Pb7BeTi8O24 (Pm, No. 6)
functional: Slack's formula on r²SCAN's elastic constants
lattice thermal conductivity at 300 K by Slack's formula: 1.9 W/(m K)

monoclinic wolframite ScNbO4
functional: Slack's formula on r²SCAN's elastic constants
lattice thermal conductivity at 300 K by Slack's formula: 6.4 W/(m K)

arsenopyrite-type FeAsTe
functional: Slack's formula on r²SCAN's elastic constants
lattice thermal conductivity at 300 K by Slack's formula: 29.1 W/(m K)

Cs2HgGeTe4 (I-42m)
functional: Slack's formula on r²SCAN+rVV10's elastic constants
lattice thermal conductivity at 300 K by Slack's formula: 0.7 W/(m K)

Y27PN26 (Fm-3m, No. 225)
functional: Slack's formula on r²SCAN's elastic constants
lattice thermal conductivity at 300 K by Slack's formula: 13.9 W/(m K)

BiScO3 (R3c)
functional: Slack's formula on r²SCAN+rVV10's elastic constants
lattice thermal conductivity at 300 K by Slack's formula: 3.8 W/(m K)

zinc-blende MgTe
functional: Slack's formula on r²SCAN+rVV10's elastic constants
lattice thermal conductivity at 300 K by Slack's formula: 2.5 W/(m K)

Ba16Sc7TiMo8O48 (Fmm2)
functional: Slack's formula on r²SCAN+U's elastic constants
lattice thermal conductivity at 300 K by Slack's formula: 4.8 W/(m K)

Sr2Zn3As2O2 (I4/mmm, No. 139)
functional: Slack's formula on r²SCAN's elastic constants
lattice thermal conductivity at 300 K by Slack's formula: 8.3 W/(m K)

cubic GaP
functional: Slack's formula on r²SCAN's elastic constants
lattice thermal conductivity at 300 K by Slack's formula: 43.1 W/(m K)
observed: thermal conductivity = 110 W/(m K) (zincblende, 298 K)

CaMg2Bi2 (P-3m1, No. 164)
functional: Slack's formula on r²SCAN+rVV10's elastic constants
lattice thermal conductivity at 300 K by Slack's formula: 7.5 W/(m K)
observed: thermal conductivity = 2.9 W/(m K) (polycrystal, 302 K, less the electrons' part)